DFT results

Li3H2 (P-3m1) by r2SCAN meta-GGA => formation enthalpy -0.34 eV atom⁻¹
Ga2S4Sr (Cccm, #66) by r2SCAN meta-GGA => cell volume per atom 23.9 Å^3/atom
Nb3Ta (Fm-3m, #225) by isotropic Eliashberg theory in PBEsol => superconducting transition temperature from isotropic Eliashberg theory 12.3 K
CaLi2O4Si (I-42m, #121) by DFT (PBEsol) => magnetization M 0.00 μB/atom
YAgTe2 (P3m1) by HSE06 hybrid DFT => computed band-gap energy 1.72 eV
ClIPb (Pnma, #62) by r2SCAN+rVV10 (remark: without LO-TO splitting) => highest phonon wavenumber at q = 0 (without LO–TO splitting) 187 cm⁻¹
Dy3BiGe3S12 (Cc) by r2SCAN meta-GGA (remark: 4f moments left out) => magnetization M 0.00 μB/atom
CdZn2 (Fd-3m, #227) by r2SCAN meta-GGA => magnetization M 0.00 μB/atom
Dion–Jacobson Ba2CsNb3O10 by r2SCAN meta-GGA => cell volume per atom 15.6 Å^3/atom [observed: volume 15.40 Å³/atom (diffraction)]
Ti4CN3 (Pm-3m) by r2SCAN meta-GGA => density ρ 5.30 g/cm³, decomposition energy ΔEd (compound minus competing phases) 5 meV/atom, atomisation energy per atom 6.82 eV atom⁻¹, electronic density of states at the Fermi level N(EF) 0.36 per eV per atom
Y4MgRh6Ge6 (Im-3m) by PBEsol, at 300 K with vibrations => PBEsol volume at room temperature including vibrational effects 17.81 Å^3/atom
Li6O5Zn2 (C2/m, #12) by the Bethe-Salpeter equation (on r2SCAN's bands) => BSE binding energy of the lowest singlet exciton 0.686 eV, first bright exciton energy above S1 0.000 meV, total oscillator strength of the first bright excitonic transition 1.12 per nm³, oscillator strength f of the lowest-energy bright exciton, maximized over light polarization 3.4 per nm³, E(S1) − E(T1) 123.6 meV
B2C4Ca (Amm2, #38) by r2SCAN meta-GGA => magnetization M 0.00 μB/atom
Hg2Sr3 (P4/mbm, #127) by r2SCAN+rVV10 => magnetization M 0.00 μB/atom
Cl6Hg4Ta (Ama2, #40) by r2SCAN+rVV10, from the optical spectrum => free-carrier plasma energy 3.84 eV
CdF4Pd (I4/mcm, #140) by r2SCAN meta-GGA => magnetization M 0.00 μB/atom
Cs2SnSb2 (Ibam) by HSE06 hybrid DFT => computed lowest direct bandgap 1.40 eV
BrHg3I2 (I4/mmm, #139) by r2SCAN+rVV10 => magnetization M 0.00 μB/atom
TlICl2 (R-3m) by r2SCAN+rVV10 => min. optical phonon freq. 17 cm⁻¹, highest zone-centre phonon wavenumber with the longitudinal-optical (LO) correction 288 cm⁻¹, Tl vibrational wavenumber (in phase with its own images) 30 cm⁻¹
Rh2YZn3 (Cmmm, #65), element: Y by r2SCAN, harmonic => frequency of the lowest-lying optic mode at the Brillouin-zone centre (r²SCAN, imaginary taken as negative) -24 cm⁻¹, r2SCAN maximum zone-center phonon frequency without the nonanalytic correction 287 cm⁻¹, lowest r2SCAN phonon frequency at zone-boundary points q = G/2 (negative if imaginary) -44 cm⁻¹, softest unstable phonon frequency calculated with the r2SCAN functional (negative, or 0 if there is none) -44 cm⁻¹, maximum phonon wavenumber at the r2SCAN level 311 cm⁻¹
Ca3Ge3S4Te2 (P-3m1, #164) by HSE06 hybrid DFT => computed band-gap energy 1.25 eV
Si3O4NF (Cm) by r2SCAN meta-GGA => compression modulus 57 GPa
CuTe2Y (P3m1, #156) by r2SCAN meta-GGA => formation enthalpy -1.06 eV atom⁻¹
Au5Cd8O2 (I4/mmm, #139) by r2SCAN meta-GGA => magnetization M 0.00 μB/atom
Cl3Ga2LiTe2 (Imm2, #44) by r2SCAN meta-GGA => magnetization M 0.00 μB/atom
Br2LaO (C2/m, #12) by r2SCAN+rVV10 => formation enthalpy -2.47 eV atom⁻¹
O3Re (P6322, #182) by r2SCAN meta-GGA => magnetization M 0.00 μB/atom
B4CrTi (Immm, #71) by r2SCAN meta-GGA => formation enthalpy -0.71 eV atom⁻¹
BiBr3 (P21/c, #14) by r2SCAN+D4 => density ρ 5.70 g/cm³, decomposition energy ΔEd (compound minus competing phases) 24 meV/atom [observed: density 5.7 g/cm³ (298 K)]
Ba2C6GaSi (P-6m2, #187) by DFT (PBEsol) => formation enthalpy -0.28 eV atom⁻¹
FeSZr (F-43m, #216) by r2SCAN meta-GGA => static dielectric constant κ 39.1
B6O12RbTa (R-3c, #167) by r2SCAN+rVV10 => formation enthalpy -2.70 eV atom⁻¹